With HSE06 hybrid DFT, we obtain for rhombohedral CdSnCl6 in R-3, #148 a calculated lowest direct bandgap of 3.311 eV and a median ħω of optical transitions of 9.474 eV.
With HSE06 hybrid DFT, we obtain for CuAu-ordered CuInS2 in P-4m2, #115 a calculated lowest direct bandgap of 1.166 eV and a median ħω of optical transitions of 6.316 eV. As measured, CuInS2 (I-42d) has a band gap of 1.5 eV (optical absorption and thermoreflectance).
With HSE06 hybrid DFT, we obtain for tetragonal ordered BeSn0.5Ge0.5Sb2 in I-4, #82 a calculated lowest direct bandgap of 0.823 eV.
With HSE06 hybrid DFT, we obtain for trigonal PbCdSnTe3 in P3m1, #156 (remark: doubtful) a calculated lowest direct bandgap of 0.926 eV.
With MVS, we obtain for trigonal Mg2SnTe3 in P-3m1, #164 a calculated lowest direct bandgap of 1.683 eV.
Calculations on zinc-blende AlAs in F-43m (-2% biaxial strain in the (001) plane) with GW (G0W0 from PBE) yield a calculated lowest direct bandgap of 2.797 eV. Experimentally, unstrained AlAs (zincblende, F-43m) has a smallest direct gap of 3.14 eV (300 K, transmission).
With r2SCAN+D3(BJ)-ATM, we obtain for C4H6I2N2Zn in Cmcm (at 0.5 GPa) a calculated lowest direct bandgap of 4.213 eV.
With revM06, we obtain for trigonal Li3AcSb2 in P-3m1, #164 a calculated lowest direct bandgap of 2.448 eV.
Calculations on C24H20O4 in P21/c (at 4 GPa) with optB88-vdW yield a calculated lowest direct bandgap of 0.196 eV.
With HSE06 hybrid DFT, we obtain for monoclinic ordered IrSnSe0.5S0.5 in Pc, #7 (+2.4% biaxial strain in the (010) plane, other dimensions held) a calculated lowest direct bandgap of 1.238 eV, a strain energy E_s of 22.17 meV per atom and an average in-plane normal stress (+ tensile, − compressive) of 7.233 GPa.
Calculations on monoclinic AgTeO3 in P2_1/m, #11 with HSE06 hybrid DFT yield a calculated lowest direct bandgap of 2.611 eV.
With DD-r2SCANH, we obtain for K2Ti4O9 in C2/m (at 16 GPa) a calculated lowest direct bandgap of 5.885 eV. Experiment gives K2Ti4O9 (C2/m) at ambient pressure a band gap of 3.54 eV (optical absorption edge).
With DFT (PBEsol), we obtain for orthorhombic KTaO3 in Cmmm, #65 a calculated lowest direct bandgap of 2.797 eV. Measurements on KTaO3 (Pm-3m) find a smallest direct gap of 4.15 eV (295 K, spectroscopic ellipsometry).
With GW (G0W0 from r2SCAN), we obtain for tetragonal Al3PAs2 in I-4m2, #119 (on the lattice of Ga3PAs2) a calculated lowest direct bandgap of 2.684 eV.
Calculations on monoclinic ZnSb2O6 in C2/m, #12 (at 20 GPa) with HSE06 hybrid DFT yield a calculated lowest direct bandgap of 3.198 eV and a hole effective mass (harmonic mean over directions) of 1.133 m0. Experimentally, ZnSb2O6 (P42/mnm) at ambient pressure has a band gap of 3.31 eV (single crystal, 295 K, UV-vis absorption edge).
With r2SCAN+rVV10, we obtain for rhombohedral La2SnBr2 in R-3m, #166 a calculated lowest direct bandgap of 0.617 eV.